When LiCrMnGe (space group F-43m) is calculated with DFT (r2SCAN), the formation enthalpy is -0.19 eV atom⁻¹. When Mn5AlGe2B (space group Cmcm, orthorhombic) is calculated with DFT (r2SCAN), the formation enthalpy is -0.20 eV atom⁻¹. We ran DFT (r2SCAN) on MnHf3CN3 (space group Pm-3m, cubic) and found that its formation enthalpy is -1.46 eV atom⁻¹. When Ba2TiSnO6 (space group P4/mmm, tetragonal) is calculated with DFT-PBE, the formation enthalpy is -2.62 eV atom⁻¹. We ran DFT (r2SCAN) on PdZr2O5 (space group Cmmm, orthorhombic) and found that its formation enthalpy is -2.78 eV atom⁻¹. We ran DFT (r2SCAN) on ordered Hf0.5Zr0.5Os (space group Fm-3m, cubic) and found that its formation enthalpy is -0.70 eV atom⁻¹. When Ba2MnF6 (space group Fm-3m) is calculated with DFT-PBE, the formation enthalpy is -3.23 eV atom⁻¹. When VWC2 (space group P3m1, trigonal) is calculated with DFT (r2SCAN), the formation enthalpy is -0.34 eV atom⁻¹. When K2HfO3 (space group Immm, orthorhombic) is calculated with DFT (r2SCAN), the formation enthalpy is -2.57 eV atom⁻¹. When PON (alloy, I-42d) is measured, the formation enthalpy is -371.7 kJ/mol (298 K, high-temperature solution calorimetry in sodium molybdate melt). We ran r²SCAN+rVV10 on PON (space group Fmm2, orthorhombic) and found that its formation enthalpy is -1.29 eV atom⁻¹. We ran r²SCAN+rVV10 on CoMn2S2Br2 (space group P-4m2, tetragonal) and found that its formation enthalpy is -0.93 eV atom⁻¹. When K2Mg3Sn3O10 (space group C2/m) (no spin) is calculated with DFT (r2SCAN), the formation enthalpy is -2.14 eV atom⁻¹. When CsNaS (space group P63/mmc) is calculated with DFT (r2SCAN), the formation enthalpy is -1.22 eV atom⁻¹. We ran DFT-PBE on GdTaWB6 (space group P6mm, hexagonal) and found that its formation enthalpy is -0.51 eV atom⁻¹. When Na2CuCoF6 (space group P-1) is calculated with DFT (r2SCAN), the formation enthalpy is -2.43 eV atom⁻¹. We ran DFT (r2SCAN) on KIr2As2 (space group I4/mmm, tetragonal) and found that its formation enthalpy is -0.54 eV atom⁻¹. We ran DFT (r2SCAN) on NaBaN (space group P4/nmm, tetragonal) and found that its formation enthalpy is -0.13 eV atom⁻¹. When L12 NbZn3 is calculated with DFT (r2SCAN), the formation enthalpy is -0.20 eV atom⁻¹. When BaFeO3 (space group Cm, monoclinic) is calculated with r²SCAN+U, the formation enthalpy is -2.20 eV atom⁻¹. We ran r²SCAN+rVV10 on CsI2Br (space group Pnma) and found that its formation enthalpy is -1.06 eV atom⁻¹. We ran DFT-PBE on KScSnS4 (space group P2_1/m, monoclinic) and found that its formation enthalpy is -1.21 eV atom⁻¹. We ran hybrid DFT (HSE06) on MgCAs2 (space group I-42d, tetragonal) and found that its formation enthalpy is 0.34 eV atom⁻¹. We ran DFT (r2SCAN) on cubic Rb3Bi (space group Fm-3m) and found that its formation enthalpy is -0.46 eV atom⁻¹. When SiP2 (space group R-3m, rhombohedral) is calculated with r²SCAN+rVV10, the formation enthalpy is -0.01 eV atom⁻¹.